Simulation summary

| compound | symmetry | system | lab value | theory | remark | result |
|---|---|---|---|---|---|---|
| ZnNiC2O6 | R-3, No. 148 | - | - | vdW-DF-cx | - | maximum site-projected spin moment 1.581 μB |
| ordered ZnS0.625Se0.375 | P3m1, No. 156 | (0001) plane strained biaxially by +2% | - | PET-MAD-S 1.6 (machine-learned potential) | - | total energy per atom referenced to zero strain 7.107 meV/atom; average in-plane stress (tensile positive) 2.677 GPa |
| Ca2Sc2CAs2 | P-6m2, No. 187 | - | - | PET-MAD-S 1.6 (machine-learned potential) | - | average volume per atom 23 Å³/atom |
| YInAlN3 | P3m1, No. 156 | (0001) plane strained biaxially by -3% | - | WC | - | theoretical Eg (direct) 1.487 eV |
| Tl3CrF6 | Fm-3m | - | - | PBE+U | - | average volume per atom 19 Å³/atom |
| cubic lead(II) zirconate | Pm-3m, No. 221 | - | - | PBE | doubtful | orientationally averaged effective hole mass (harmonic average) 1.635 mₑ |
| In4AlGaAs6 | C222, No. 21 | - | - | HSE06 | - | theoretical band gap 0.6 eV |
| Ge2BiSb3S8 | C222, No. 21 | - | - | PBEsol | - | average volume per atom 23 Å³/atom |
| PdSeS | Pca21, No. 29 | (001) plane strained biaxially by -1.5% | - | rVV10 | - | lowest zone-center optical phonon frequency (negative if imaginary) 30.73 1/cm |
| diindium pentatelluride | I4/m, No. 87 | - | - | MACE-MPA-0 (machine-learned potential) | without LO-TO splitting | highest optical phonon frequency at Γ 174 1/cm |
| BaSrTi2Se6 | P4/mmm, No. 123 | - | - | PBEsol | - | DOS within ~0.2 eV of EF 0.365 states/eV per atom |
| Au9Ag2PdIn3 | P3m1, No. 156 | - | - | PBE | - | formation energy from the elements 0.0 eV/atom |
| cobaltous chloride | C2/m, No. 12 | fixed FeCl2 cell | - | rev-vdW-DF2 | - | mean distance to the closest neighbouring atom 2.405 Å; Co-site bond length averaged over the 6 nearest neighbours 2.427 Å |
| ZrWMo2Se2Te6 | Pm, No. 6 | P = 2 GPa | - | rev-vdW-DF2 | - | average volume per atom 24 Å³/atom |
| La2YAlO6 | Pm, No. 6 | - | - | MS2 | doubtful | orientationally averaged effective hole mass (harmonic average) 2.542 mₑ |
| manganese monophosphide | P63/mmc, No. 194 | - | MnP (Pnma): ordered moment 1.3 μB (for Mn) | rSCAN | not the ground state | DOS within ~0.2 eV of EF 0.553 states/eV per atom; average electron speed at the Fermi level 4.378 10⁵ m/s; spin polarization near the Fermi level -33.51 %; maximum site-projected spin moment 3.050 μB |
| ordered GaSe0.75S0.25 | P-6m2, No. 187 | - | - | PET-MAD-S 1.6+D3(BJ) (machine-learned potential) | - | bulk modulus B 36 GPa |
| AuCu5Cl6 | R3 | - | - | PET-OMat-S (machine-learned potential) | without LO-TO splitting | highest optical phonon frequency at Γ 267 1/cm |
| InB2N3 | P3m1 | -3.6% uniaxial strain along [0001], other dimensions held | - | PBEsol | - | electron effective mass m* 0.46 mₑ |
| CaZnGeBi2 | P-6m2 | - | - | rev-vdW-DF2 | - | formation energy from the elements -0.1 eV/atom |
| WMoSe4 | P-3m1 | - | - | rVV10 | - | lattice parameter a 3.354 Å; unit cell dimension c 26.31 Å; calculated density 7.720 g/cc; mean distance to the closest neighbouring atom 2.571 Å |
| GaAl5P6 | Cm | -0.8% uniaxial strain along [010] | - | HSE06@PBE | - | theoretical Eg (direct) 2.470 eV |
| magnesium metasilicate | C2/m, No. 12 | (001) plane strained biaxially by +4.5% | unstrained MgSiO3 (Pbca): volume 10.39 Å³/atom (diffraction) | PET-MAD-S 1.6 (machine-learned potential) | - | average volume per atom 11 Å³/atom |
| zinc-blende gallium(III) antimonide | - | +3% [001] uniaxial strain | - | PBEsol | - | average volume per atom 29 Å³/atom |
| Ge3Si5 | Amm2 | +1% biaxial strain in the (100) plane | - | PBEsol | doubtful: the gap is so narrow that the bands may be inverted | orientationally averaged effective hole mass (harmonic average) 0.150 mₑ |
| calcite-type strontium carbonate | - | -1.5% [1-100] uniaxial strain | - | PBEsol | - | total energy per atom referenced to zero strain 0.606 meV/atom; applied uniaxial stress (σ > 0 for tension) -0.833 GPa |
| germanium carbide | - | freestanding sheet, uniaxial Δa/a0 = +0.8%, with a the shortest lattice vector | - | PBEsol | - | lowest zone-center optical phonon frequency (negative if imaginary) 286.4 1/cm |
| GeTe | Ibam | - | GeTe (R3m): formation enthalpy -0.169 eV/atom (298 K) | r²SCAN+rVV10 | - | formation energy from the elements 0.1 eV/atom |
| SnZnO2 | P3m1, No. 156 | - | - | PBE | - | electron effective mass m* 0.48 mₑ |
| CaAgCoAs2 | I-4m2, No. 119 | - | - | PBEsol | not the ground state | lattice parameter a 4.138 Å; unit cell dimension c 10.58 Å; calculated density 6.539 g/cc; mean distance to the closest neighbouring atom 2.624 Å; shortest center-to-vertex distance in the As coordination polyhedron 2.481 Å; first-shell As bond distance (max.) 2.550 Å |
| SrSn2Sb2 | P-3m1, No. 164 | - | - | r2SCAN | - | calculated density 5.550 g/cc; mean distance to the closest neighbouring atom 3.068 Å; lattice parameter a 5.374 Å; unit cell dimension c 6.803 Å; Sn-site bond length averaged over the 4 nearest neighbours 3.084 Å |
| ordered Zr0.25Ti0.75Si | P21/m, No. 11 | +1.5% [010] uniaxial strain | - | r2SCAN | - | total energy per atom referenced to zero strain 2.121 meV/atom; applied uniaxial stress (σ > 0 for tension) 3.138 GPa |